{"compound": "InGaSeTe", "space_group": "Cm, No. 8", "system": "+1.5% biaxial strain in the (100) plane", "method": "PBE+D3(BJ)", "unit cell dimension a [Å]": 16.59, "unit-cell edge length b [Å]": 4.117, "lattice constant c [Å]": 7.067, "ρ [g cm⁻³]": 5.418, "⟨d_NN⟩ [Å]": 2.630, "shortest center-to-vertex distance in the Se coordination polyhedron [Å]": 2.533}
{"compound": "MgZnHf₂O₆", "space_group": "R3, No. 146", "system": "+1% biaxial strain in the (11-20) plane", "method": "DFT-r2SCAN", "unit cell dimension a [Å]": 5.287, "lattice constant c [Å]": 14.37, "ρ [g cm⁻³]": 7.841, "⟨d_NN⟩ [Å]": 2.022, "shortest center-to-vertex distance in the O coordination polyhedron [Å]": 2.008, "longest O bond length in the first coordination shell [Å]": 2.417}
{"compound": "GeSi5N8", "space_group": "Pm", "system": "+3% biaxial strain in the (001) plane", "method": "DFT-PBEsol", "unit cell dimension a [Å]": 7.908, "unit-cell edge length b [Å]": 3.027, "lattice constant c [Å]": 7.629, "ρ [g cm⁻³]": 3.452, "⟨d_NN⟩ [Å]": 1.754, "shortest center-to-vertex distance in the N coordination polyhedron [Å]": 1.722}
{"compound": "PbAl₂ZrO₆", "space_group": "I4̄2m, No. 121", "method": "DFT-PBEsol", "unit cell dimension a [Å]": 5.215, "lattice constant c [Å]": 7.578, "ρ [g cm⁻³]": 7.225, "⟨d_NN⟩ [Å]": 1.994}
{"compound": "2H-WSSe", "method": "PBE+D3(BJ)", "unit cell dimension a [Å]": 3.216, "lattice constant c [Å]": 12.44, "ρ [g cm⁻³]": 8.794, "⟨d_NN⟩ [Å]": 2.452}
{"compound": "TiIrSi₂", "space_group": "P2₁/m, No. 11", "method": "DFT-PBEsol", "unit cell dimension a [Å]": 4.643, "unit-cell edge length b [Å]": 3.992, "lattice constant c [Å]": 6.105, "ρ [g cm⁻³]": 8.816, "⟨d_NN⟩ [Å]": 2.426, "β (conventional cell) [°]": 99.48}
{"compound": "InVN₂Cl₂", "space_group": "Cm, No. 8", "method": "PBE+D3(BJ)", "unit cell dimension a [Å]": 17.03, "unit-cell edge length b [Å]": 3.328, "lattice constant c [Å]": 3.968, "ρ [g cm⁻³]": 3.908, "⟨d_NN⟩ [Å]": 2.066, "β (conventional cell) [°]": 90.48}
{"compound": "tetragonal BaFe₂As₂", "method": "DFT-PBE", "remark": "doubtful", "unit cell dimension a [Å]": 3.963, "lattice constant c [Å]": 12.59, "ρ [g cm⁻³]": 6.700, "⟨d_NN⟩ [Å]": 2.538, "shortest center-to-vertex distance in the Fe coordination polyhedron [Å]": 2.320, "longest Fe bond length in the first coordination shell [Å]": 2.320, "observed": "a = 3.962, c = 13.017 Å (tetragonal ThCr2Si2-type, powder, 297 K, X-ray diffraction)"}
{"compound": "Heusler MgNi2In", "space_group": "Fm-3m", "method": "DFT-PBE", "unit cell dimension a [Å]": 6.188, "ρ [g cm⁻³]": 7.190, "⟨d_NN⟩ [Å]": 2.680, "shortest center-to-vertex distance in the In coordination polyhedron [Å]": 2.680, "longest In bond length in the first coordination shell [Å]": 2.680, "observed": "a = 6.167 Å (Cu2MnAl type)"}
{"compound": "In₈P₇As", "space_group": "Fmm2, No. 42", "method": "DFT-PBEsol", "unit cell dimension a [Å]": 8.354, "unit-cell edge length b [Å]": 16.70, "lattice constant c [Å]": 11.81, "ρ [g cm⁻³]": 4.877, "⟨d_NN⟩ [Å]": 2.550, "shortest center-to-vertex distance in the In coordination polyhedron [Å]": 2.544}
{"compound": "Mn₇SnO₁₂", "space_group": "R3̄, No. 148", "method": "PBE+U", "unit cell dimension a [Å]": 10.68, "lattice constant c [Å]": 6.526}
{"compound": "Cu₂InGaSe₄", "space_group": "I4̄2m, No. 121", "method": "DFT-PBE", "unit cell dimension a [Å]": 5.787, "lattice constant c [Å]": 11.50, "ρ [g cm⁻³]": 5.412, "⟨d_NN⟩ [Å]": 2.471, "shortest center-to-vertex distance in the In coordination polyhedron [Å]": 2.652, "longest In bond length in the first coordination shell [Å]": 2.652}
{"compound": "Bi3SbTe6", "system": "sheet", "method": "DFT (LDA)", "unit cell dimension a [Å]": 4.270, "unit-cell edge length b [Å]": 7.407, "⟨d_NN⟩ [Å]": 3.014, "separation of the outermost nuclei along the surface normal [Å]": 7.437}
{"compound": "Cd₆SeSTe₄", "space_group": "P3, No. 143", "method": "DFT-r2SCAN", "unit cell dimension a [Å]": 7.799, "lattice constant c [Å]": 7.376, "ρ [g cm⁻³]": 5.538, "⟨d_NN⟩ [Å]": 2.688}
{"compound": "PbSnBi2", "space_group": "P3m1", "method": "DFT-PBE", "unit cell dimension a [Å]": 5.062, "lattice constant c [Å]": 6.980, "ρ [g cm⁻³]": 7.977, "⟨d_NN⟩ [Å]": 3.158, "shortest center-to-vertex distance in the Sn coordination polyhedron [Å]": 3.157, "longest Sn bond length in the first coordination shell [Å]": 3.694}
{"compound": "Sc₄InN₅", "space_group": "R3̄m, No. 166", "system": "+1.6% biaxial strain in the (0001) plane", "method": "DFT-PBE", "unit cell dimension a [Å]": 3.283, "lattice constant c [Å]": 38.99, "ρ [g cm⁻³]": 4.994, "⟨d_NN⟩ [Å]": 2.287, "shortest center-to-vertex distance in the In coordination polyhedron [Å]": 2.346, "longest In bond length in the first coordination shell [Å]": 2.346}